Simulation summary

Within AM05, PtNiGe in P4/nmm, No. 129 is found to have a V/N of 13.4 A^3/atom.
Zn₆S₅Te in P3m1, No. 156 was studied in r²SCAN, where its frequency of the lowest Γ-point optical mode (negative values denote imaginary frequencies) equals 34.09 1/cm, its lattice thermal conductivity (κ_xx + κ_yy + κ_zz)/3 at 300 K equals 12.25 W/(m K), its 300 K lattice thermal conductivity (LTC) transverse to the c axis equals 14.05 W/(m K) and its isotropic average of the lattice thermal conductivity tensor at 300 K in the absence of isotopic disorder equals 12.79 W/(m K).
AgIn2PSe2 in I-4m2 (-1% biaxial strain in the (001) plane) was studied in optPBE-vdW, where its frequency of the lowest Γ-point optical mode (negative values denote imaginary frequencies) equals 25.54 1/cm.
calcium dicarbide-II was studied in GGA-PBEsol (remark: without LO-TO splitting), where its highest Γ-point phonon frequency equals 1880 1/cm. Experiment gives it a highest zone-centre phonon of 1874 cm⁻¹ (powder, Raman).